Computed values

## CoPtO2 delafossite
DFT (PBEsol) results
direction-averaged ωp: 4.646 eV
ab-plane unscreened plasma frequency: 5.690 eV
ωp ∥ c: 0.090 eV
product of resistivity and electron mean free path, averaged over directions: 21.88 10⁻¹⁶ Ω m²
basal-plane ρλ: 14.59 10⁻¹⁶ Ω m²
ρ0 × λ (∥ c): 51640 10⁻¹⁶ Ω m²

## CsCl-type RuSi (Pm-3m), +1.5% [110] uniaxial strain
DFT (PBEsol) results
direction-averaged ωp: 5.383 eV
product of resistivity and electron mean free path, averaged over directions: 18.68 10⁻¹⁶ Ω m²
E_strain: 1.772 meV/atom
stress along the uniaxial loading direction (positive for tension): 3.325 GPa

## rock-salt ScAs (Fm-3m)
r2SCAN meta-GGA results
direction-averaged ωp: 2.588 eV
product of resistivity and electron mean free path, averaged over directions: 52.82 10⁻¹⁶ Ω m²
Poisson's ratio (Voigt–Reuss–Hill average): 0.226
polycrystalline longitudinal elastic wave velocity vl: 5.997 km/s
vt (polycrystal): 3.568 km/s
Debye temperature from elastic wave velocities: 429.6 K

## CdV3N (Pm-3m)
DFT (PBEsol) results
direction-averaged ωp: 3.471 eV
product of resistivity and electron mean free path, averaged over directions: 8.308 10⁻¹⁶ Ω m²
Poisson's ratio (Voigt–Reuss–Hill average): 0.389
polycrystalline longitudinal elastic wave velocity vl: 6.141 km/s
vt (polycrystal): 2.619 km/s
Debye temperature from elastic wave velocities: 380.3 K

## AlTi3Ge (Pm-3m)
DFT (PBEsol) results
direction-averaged ωp: 2.345 eV
product of resistivity and electron mean free path, averaged over directions: 18.21 10⁻¹⁶ Ω m²
Poisson's ratio (Voigt–Reuss–Hill average): 0.307

## SiOs (Pm-3m)
AM05 results
direction-averaged ωp: 6.084 eV
product of resistivity and electron mean free path, averaged over directions: 16.08 10⁻¹⁶ Ω m²
Poisson's ratio (Voigt–Reuss–Hill average): 0.299
polycrystalline longitudinal elastic wave velocity vl: 6.054 km/s
vt (polycrystal): 3.244 km/s
Debye temperature from elastic wave velocities: 463.8 K

## OsZr (Pm-3m)
AM05 results
direction-averaged ωp: 5.185 eV
product of resistivity and electron mean free path, averaged over directions: 16.84 10⁻¹⁶ Ω m²
Poisson's ratio (Voigt–Reuss–Hill average): 0.296
polycrystalline longitudinal elastic wave velocity vl: 5.208 km/s
vt (polycrystal): 2.803 km/s
Debye temperature from elastic wave velocities: 361.9 K

## Nb2B (P-3m1)
DFT (PBEsol) results
direction-averaged ωp: 4.698 eV
ab-plane unscreened plasma frequency: 5.141 eV
ωp ∥ c: 3.655 eV
product of resistivity and electron mean free path, averaged over directions: 9.784 10⁻¹⁶ Ω m²
basal-plane ρλ: 8.464 10⁻¹⁶ Ω m²
ρ0 × λ (∥ c): 14.22 10⁻¹⁶ Ω m²

## fcc Re
r2SCAN meta-GGA results
direction-averaged ωp: 9.614 eV
product of resistivity and electron mean free path, averaged over directions: 4.678 10⁻¹⁶ Ω m²
Poisson's ratio (Voigt–Reuss–Hill average): 0.281
polycrystalline longitudinal elastic wave velocity vl: 5.586 km/s
vt (polycrystal): 3.082 km/s
Debye temperature from elastic wave velocities: 417.0 K
measured: Re (P63/mmc): longitudinal speed of sound = 5.36 km/s (298 K); Re (hcp, P63/mmc): Poisson's ratio = 0.29 (298 K), transverse speed of sound = 2930 m/s, Debye temperature = 415 K

## C15 Rh2La (Fd-3m)
DFT (PBEsol) results
direction-averaged ωp: 3.596 eV
product of resistivity and electron mean free path, averaged over directions: 17.65 10⁻¹⁶ Ω m²

## Pd2Si (Fm-3m)
DFT (PBEsol) results
direction-averaged ωp: 6.755 eV
ab-plane unscreened plasma frequency: 7.242 eV
ωp ∥ c: 5.990 eV
basal-plane ρλ: 7.504 10⁻¹⁶ Ω m²
ρ0 × λ (∥ c): 13.58 10⁻¹⁶ Ω m²
measured: Pd2Si (P-62m): plasma energy = 2.8 eV (Drude fit to optical constants)

## hexagonal close-packed Zn, (0001) plane strained biaxially by +2.4%
r2SCAN meta-GGA results
direction-averaged ωp: 9.213 eV
ab-plane unscreened plasma frequency: 7.886 eV
ωp ∥ c: 11.41 eV
product of resistivity and electron mean free path, averaged over directions: 8.917 10⁻¹⁶ Ω m²
basal-plane ρλ: 11.10 10⁻¹⁶ Ω m²
ρ0 × λ (∥ c): 6.401 10⁻¹⁶ Ω m²
measured: unstrained Zn (P63/mmc): plasma energy = 10 eV

## α-Ca, (111) plane strained biaxially by +2%
AM05 results
remark: doubtful
direction-averaged ωp: 3.963 eV
ab-plane unscreened plasma frequency: 4.077 eV

## beta-AlLi (Fd-3m), under 20 GPa pressure
r2SCAN meta-GGA results
direction-averaged ωp: 2.560 eV
product of resistivity and electron mean free path, averaged over directions: 38.45 10⁻¹⁶ Ω m²

## TaAgPtRu (F-43m)
r2SCAN meta-GGA results
direction-averaged ωp: 2.863 eV
product of resistivity and electron mean free path, averaged over directions: 36.50 10⁻¹⁶ Ω m²
Poisson's ratio (Voigt–Reuss–Hill average): 0.407

## NaTl-type GaLi, (001) plane strained biaxially by -3%
r2SCAN meta-GGA results
direction-averaged ωp: 2.311 eV
ab-plane unscreened plasma frequency: 2.222 eV
ωp ∥ c: 2.479 eV
product of resistivity and electron mean free path, averaged over directions: 59.56 10⁻¹⁶ Ω m²
basal-plane ρλ: 66.03 10⁻¹⁶ Ω m²
ρ0 × λ (∥ c): 49.81 10⁻¹⁶ Ω m²

## SrCd (Pm-3m), +1.12% shear strain between [001] and [110]
RPBE results
remark: doubtful: the differences between the cells may be largely numerical noise or rounding
direction-averaged ωp: 4.944 eV
product of resistivity and electron mean free path, averaged over directions: 15.07 10⁻¹⁶ Ω m²

## A7 Sb, (0001) plane strained biaxially by -2%
DFT (PBEsol) results
remark: doubtful
direction-averaged ωp: 2.893 eV
ab-plane unscreened plasma frequency: 2.896 eV
product of resistivity and electron mean free path, averaged over directions: 46.02 10⁻¹⁶ Ω m²
basal-plane ρλ: 49.38 10⁻¹⁶ Ω m²

## MoTiSi (I4_1md)
r2SCAN meta-GGA results
direction-averaged ωp: 2.558 eV
ab-plane unscreened plasma frequency: 2.807 eV
ωp ∥ c: 1.970 eV
product of resistivity and electron mean free path, averaged over directions: 22.05 10⁻¹⁶ Ω m²
basal-plane ρλ: 19.01 10⁻¹⁶ Ω m²
ρ0 × λ (∥ c): 32.41 10⁻¹⁶ Ω m²

## AuScGe (P6_3mc), +1% biaxial (0001) strain at constant perpendicular cell length
DFT (PBEsol) results
direction-averaged ωp: 1.528 eV
ab-plane unscreened plasma frequency: 1.684 eV
ωp ∥ c: 1.153 eV
product of resistivity and electron mean free path, averaged over directions: 76.16 10⁻¹⁶ Ω m²
basal-plane ρλ: 73.03 10⁻¹⁶ Ω m²
ρ0 × λ (∥ c): 83.30 10⁻¹⁶ Ω m²

## kotulskite (PdTe) (P63/mmc), -0.75% biaxial strain in the (0001) plane
DFT (PBEsol) results
remark: doubtful: the k-mesh, or the interpolation on it, may be too coarse
direction-averaged ωp: 5.819 eV
ab-plane unscreened plasma frequency: 5.269 eV
ωp ∥ c: 6.786 eV
product of resistivity and electron mean free path, averaged over directions: 9.857 10⁻¹⁶ Ω m²
basal-plane ρλ: 12.55 10⁻¹⁶ Ω m²
ρ0 × λ (∥ c): 6.898 10⁻¹⁶ Ω m²

## B2 OsTi (Pm-3m)
DFT (PBEsol) results
direction-averaged ωp: 4.650 eV
product of resistivity and electron mean free path, averaged over directions: 18.18 10⁻¹⁶ Ω m²
Poisson's ratio (Voigt–Reuss–Hill average): 0.274
polycrystalline longitudinal elastic wave velocity vl: 5.756 km/s
vt (polycrystal): 3.210 km/s
Debye temperature from elastic wave velocities: 437.9 K

## TiSb2 (I4/mcm), (001) plane strained biaxially by +0.5%
DFT (PBEsol) results
direction-averaged ωp: 1.623 eV
ab-plane unscreened plasma frequency: 1.527 eV
ωp ∥ c: 1.799 eV
product of resistivity and electron mean free path, averaged over directions: 68.54 10⁻¹⁶ Ω m²
basal-plane ρλ: 83.58 10⁻¹⁶ Ω m²
ρ0 × λ (∥ c): 50.41 10⁻¹⁶ Ω m²

## B1 ScP
r2SCAN meta-GGA results
direction-averaged ωp: 2.680 eV
product of resistivity and electron mean free path, averaged over directions: 49.81 10⁻¹⁶ Ω m²
Poisson's ratio (Voigt–Reuss–Hill average): 0.222
polycrystalline longitudinal elastic wave velocity vl: 7.645 km/s
vt (polycrystal): 4.572 km/s
Debye temperature from elastic wave velocities: 566.5 K

## AuYGe (P6_3mc), at the lattice parameters of LuAuGe
DFT (PBEsol) results
direction-averaged ωp: 1.506 eV
ab-plane unscreened plasma frequency: 1.658 eV
ωp ∥ c: 1.141 eV
product of resistivity and electron mean free path, averaged over directions: 90.42 10⁻¹⁶ Ω m²
basal-plane ρλ: 82.53 10⁻¹⁶ Ω m²
ρ0 × λ (∥ c): 111.8 10⁻¹⁶ Ω m²

## Mo2NbZr (Fm-3m)
DFT (PBEsol) results
direction-averaged ωp: 8.216 eV
product of resistivity and electron mean free path, averaged over directions: 5.240 10⁻¹⁶ Ω m²
Poisson's ratio (Voigt–Reuss–Hill average): 0.391
polycrystalline longitudinal elastic wave velocity vl: 5.291 km/s
vt (polycrystal): 2.235 km/s
Debye temperature from elastic wave velocities: 292.3 K

## TaZrC2 (P4/mmm), superlattice with a 1 + 1 repeat
DFT (PBEsol) results
direction-averaged ωp: 6.363 eV
ab-plane unscreened plasma frequency: 6.252 eV
ωp ∥ c: 6.579 eV
product of resistivity and electron mean free path, averaged over directions: 9.845 10⁻¹⁶ Ω m²
basal-plane ρλ: 10.17 10⁻¹⁶ Ω m²
ρ0 × λ (∥ c): 9.252 10⁻¹⁶ Ω m²

## L12 Al3Zr
DFT (PBEsol) results
direction-averaged ωp: 6.728 eV
product of resistivity and electron mean free path, averaged over directions: 9.467 10⁻¹⁶ Ω m²
Poisson's ratio (Voigt–Reuss–Hill average): 0.232
polycrystalline longitudinal elastic wave velocity vl: 6.945 km/s
vt (polycrystal): 4.102 km/s
Debye temperature from elastic wave velocities: 527.7 K
measured: Al3Zr (I4/mmm): Poisson's ratio = 0.19 (single crystal), Debye temperature = 575 K (from elastic constants, from measured room-temperature elastic constants)

## Ni2C (I4/mcm)
DFT (PBEsol) results
direction-averaged ωp: 2.906 eV
ab-plane unscreened plasma frequency: 3.243 eV
ωp ∥ c: 2.073 eV
product of resistivity and electron mean free path, averaged over directions: 21.13 10⁻¹⁶ Ω m²
basal-plane ρλ: 16.91 10⁻¹⁶ Ω m²

## TiNbMo2 (Fm-3m)
r2SCAN meta-GGA results
direction-averaged ωp: 7.757 eV
product of resistivity and electron mean free path, averaged over directions: 5.206 10⁻¹⁶ Ω m²
Poisson's ratio (Voigt–Reuss–Hill average): 0.418
polycrystalline longitudinal elastic wave velocity vl: 5.380 km/s
vt (polycrystal): 2.021 km/s
Debye temperature from elastic wave velocities: 270.0 K

## hcp La (P6_3/mmc)
r2SCAN meta-GGA results
direction-averaged ωp: 4.899 eV
ab-plane unscreened plasma frequency: 4.591 eV
ωp ∥ c: 5.462 eV
product of resistivity and electron mean free path, averaged over directions: 9.465 10⁻¹⁶ Ω m²
basal-plane ρλ: 11.46 10⁻¹⁶ Ω m²
ρ0 × λ (∥ c): 7.022 10⁻¹⁶ Ω m²

## WC-type VN
r2SCAN meta-GGA results
direction-averaged ωp: 1.589 eV
ab-plane unscreened plasma frequency: 1.649 eV
ωp ∥ c: 1.463 eV
product of resistivity and electron mean free path, averaged over directions: 65.85 10⁻¹⁶ Ω m²
basal-plane ρλ: 60.61 10⁻¹⁶ Ω m²
ρ0 × λ (∥ c): 79.63 10⁻¹⁶ Ω m²
measured: VN (Fm-3m): plasma energy = 6.4 eV (film, 300 nm, spectroscopic ellipsometry)